Relaxed structures from a DFT study of Br on O's site in Sc2O3 (Ia-3)

They can include metastable forms and reference structures, such as a clean host or a free molecule. Learned potentials proposed many of the starting structures, and made any amorphous part.

A periodic cell (BrO47Sc32, net moment 1 μB), relaxed in DD-RSH-CAM with forces of up to 0.21 eV/Å left:
80
Lattice="0 0 -9.8336 0 9.8336 0 9.8336 0 0" pbc="T T T"
Sc 7.317 2.096 -9.803
Sc 2.466 2.812 -9.818
Sc 4.909 4.924 -9.828
Sc 9.83 5.015 -9.757
Sc 7.376 7.041 -9.808
O 3.546 1.286 -8.922
O 6.277 3.621 -8.873
O 1.411 6.236 -8.868
O 8.47 8.554 -8.923
O 8.881 1.394 -8.575
O 3.982 8.416 -8.556
O 6.203 0.931 -8.471
O 0.923 3.549 -8.544
O 5.868 6.281 -8.529
O 1.314 8.92 -8.548
O 3.618 3.96 -8.448
O 8.538 5.877 -8.413
Sc 4.934 2.458 -7.765
Sc 0.071 7.413 -7.71
Sc 2.105 4.913 -7.372
Sc 7.04 4.909 -7.356
Sc 2.804 9.751 -7.38
Sc 7.687 9.817 -7.404
Sc 9.832 2.428 -7.041
Sc 4.922 7.36 -7.025
O 1.369 0.987 -6.406
O 4.085 1.333 -6.278
O 3.62 5.855 -6.31
O 8.732 8.306 -6.299
O 6.191 8.88 -6.308
O 5.865 3.514 -6.201
O 8.547 3.933 -6.248
O 0.906 6.217 -6.205
O 8.448 1.219 -5.946
O 1.43 3.625 -5.898
O 6.295 6.194 -5.86
O 3.597 8.52 -5.843
Sc 0.116 9.473 -5.267
Sc 2.711 2.21 -5.151
Sc 2.427 7.034 -4.975
Sc 7.387 2.776 -4.901
Sc 0.001 4.899 -4.886
Sc 4.936 4.934 -4.909
Sc 7.349 7.699 -4.902
Sc 4.943 9.798 -4.916
O 6.313 1.284 -3.962
O 3.565 3.64 -4.002
O 8.444 6.204 -3.968
O 1.439 8.531 -3.928
Br 0.686 1.591 -3.772
O 3.601 0.967 -3.592
O 3.981 6.299 -3.621
O 5.866 8.447 -3.611
O 8.565 8.847 -3.589
O 8.82 3.606 -3.484
O 6.198 3.972 -3.525
O 1.292 5.854 -3.536
Sc 4.918 2.456 -2.807
Sc 9.831 7.38 -2.81
Sc 2.808 4.936 -2.466
Sc 7.688 4.973 -2.452
Sc 7.066 9.826 -2.48
Sc 2.189 9.755 -2.408
Sc 4.93 7.359 -2.114
Sc 9.694 2.661 -1.763
O 8.498 0.996 -1.354
O 6.188 5.877 -1.365
O 3.648 8.876 -1.386
O 5.838 1.375 -1.302
O 3.957 3.539 -1.306
O 1.28 4.062 -1.309
O 8.878 6.345 -1.278
O 0.967 8.452 -1.311
O 1.366 1.329 -0.962
O 3.533 6.209 -0.948
O 6.314 8.543 -0.95
O 8.359 3.729 -0.796
Sc 9.829 0.003 -0.015
Sc 2.467 7.717 -0.005
Sc 4.922 9.828 -0.006

A periodic cell (BrO47Sc32, charge +4, net moment 1 μB), relaxed in HSE06 with forces of up to 0.18 eV/Å left:
80
Lattice="0 0 -9.8336 0 9.8336 0 9.8336 0 0" pbc="T T T"
Sc 4.941 0.015 -9.828
Sc 9.82 0.02 -9.803
Sc 7.36 2.117 -9.786
Sc 0.01 4.918 -9.818
Sc 4.93 4.931 -9.821
Sc 2.497 7.686 -9.778
O 3.549 1.334 -8.966
O 6.317 3.649 -8.883
O 1.376 6.215 -8.875
O 8.453 8.533 -8.928
O 6.207 0.947 -8.455
O 8.899 1.395 -8.5
O 0.965 3.536 -8.54
O 8.516 5.816 -8.472
O 5.85 6.328 -8.527
O 3.982 8.481 -8.54
O 3.627 4 -8.443
O 1.25 8.924 -8.162
Sc 4.968 2.52 -7.764
Sc 9.75 7.277 -7.824
Sc 2.944 0.096 -7.49
Sc 7.026 4.925 -7.37
Sc 2.16 4.964 -7.392
Sc 7.669 9.77 -7.44
Sc 0.046 2.54 -7.042
Sc 4.905 7.366 -7.048
O 4.076 1.413 -6.26
O 8.561 4.007 -6.274
O 3.669 5.864 -6.275
O 6.137 8.889 -6.295
O 1.376 1.05 -6.236
O 5.865 3.563 -6.198
O 0.971 6.545 -6.153
O 8.85 8.427 -6.236
O 8.283 1.395 -6.039
O 1.42 3.728 -5.869
O 6.336 6.234 -5.854
O 3.305 8.601 -5.86
Sc 0.898 8.986 -5.775
Sc 2.687 2.262 -5.109
Sc 7.316 2.878 -4.885
Sc 4.987 4.941 -4.891
Sc 0.009 4.974 -4.916
Sc 7.33 7.709 -4.949
Sc 4.887 9.829 -4.901
Sc 2.596 6.901 -4.822
Br 9.288 0.608 -4.035
O 6.214 1.31 -3.967
O 3.579 3.678 -3.981
O 8.487 6.291 -3.926
O 1.464 8.471 -3.893
O 3.417 1.024 -3.601
O 8.993 3.513 -3.625
O 4.059 6.286 -3.57
O 5.889 8.475 -3.61
O 6.249 3.99 -3.5
O 1.335 5.821 -3.502
O 8.588 8.947 -3.369
Sc 4.888 2.499 -2.802
Sc 0.116 7.274 -2.717
Sc 6.895 0.066 -2.357
Sc 2.843 4.913 -2.41
Sc 7.736 4.965 -2.438
Sc 2.208 9.724 -2.362
Sc 4.958 7.361 -2.077
Sc 9.729 2.571 -1.962
O 1.282 3.994 -1.369
O 6.231 5.866 -1.376
O 3.662 8.884 -1.376
O 8.495 0.945 -1.304
O 5.814 1.417 -1.278
O 3.975 3.552 -1.285
O 8.916 6.301 -1.267
O 0.987 8.429 -1.181
O 1.362 1.306 -1.109
O 8.429 3.646 -0.913
O 3.539 6.228 -0.906
O 6.3 8.556 -0.92
Sc 2.47 2.836 -0.026
Sc 7.36 7.017 -0.009

A periodic cell (BrO47Sc32, charge +4, net moment 1 μB), relaxed in DD-RSH-CAM with forces of up to 0.15 eV/Å left:
80
Lattice="0 0 -9.8336 0 9.8336 0 9.8336 0 0" pbc="T T T"
Sc 4.932 0.015 -9.83
Sc 9.818 0.02 -9.809
Sc 7.36 2.119 -9.781
Sc 0.012 4.919 -9.817
Sc 4.931 4.932 -9.819
Sc 2.5 7.683 -9.782
O 3.552 1.335 -8.96
O 6.309 3.645 -8.874
O 1.374 6.219 -8.872
O 8.464 8.523 -8.931
O 6.204 0.947 -8.464
O 8.9 1.385 -8.501
O 0.968 3.543 -8.537
O 8.517 5.821 -8.476
O 5.856 6.32 -8.525
O 3.979 8.481 -8.539
O 3.625 3.998 -8.447
O 1.249 8.92 -8.153
Sc 4.966 2.518 -7.758
Sc 9.755 7.276 -7.822
Sc 2.947 0.092 -7.493
Sc 7.66 9.753 -7.468
Sc 7.031 4.924 -7.367
Sc 2.161 4.965 -7.393
Sc 0.056 2.539 -7.052
Sc 4.908 7.361 -7.053
O 4.072 1.405 -6.264
O 8.56 3.993 -6.268
O 3.665 5.868 -6.274
O 6.142 8.88 -6.298
O 1.38 1.047 -6.242
O 5.87 3.568 -6.192
O 0.969 6.543 -6.152
O 8.857 8.442 -6.243
O 8.227 1.412 -6.084
O 1.422 3.72 -5.875
O 6.333 6.237 -5.856
O 3.301 8.604 -5.864
Sc 0.897 8.997 -5.763
Sc 2.69 2.258 -5.111
Sc 7.335 7.71 -4.954
Sc 7.315 2.892 -4.866
Sc 4.985 4.948 -4.894
Sc 0.01 4.965 -4.913
Sc 4.894 9.831 -4.908
Sc 2.594 6.901 -4.826
Br 9.32 0.605 -3.977
O 6.207 1.32 -3.963
O 3.588 3.673 -3.986
O 8.495 6.297 -3.928
O 1.467 8.453 -3.895
O 3.42 1.018 -3.606
O 8.984 3.526 -3.608
O 4.053 6.282 -3.573
O 5.898 8.482 -3.613
O 6.245 3.997 -3.502
O 1.34 5.818 -3.51
O 8.591 8.954 -3.362
Sc 4.885 2.503 -2.795
Sc 0.118 7.268 -2.719
Sc 6.896 0.068 -2.357
Sc 2.841 4.911 -2.413
Sc 7.736 4.971 -2.437
Sc 2.205 9.723 -2.366
Sc 4.961 7.362 -2.084
Sc 9.725 2.571 -1.947
O 1.284 3.991 -1.361
O 6.234 5.871 -1.368
O 3.659 8.88 -1.376
O 8.484 0.949 -1.292
O 5.813 1.411 -1.28
O 3.971 3.561 -1.286
O 8.916 6.295 -1.267
O 0.994 8.431 -1.189
O 1.359 1.304 -1.108
O 8.429 3.651 -0.906
O 3.546 6.229 -0.912
O 6.291 8.559 -0.924
Sc 2.471 2.836 -0.025
Sc 7.359 7.021 -0.01
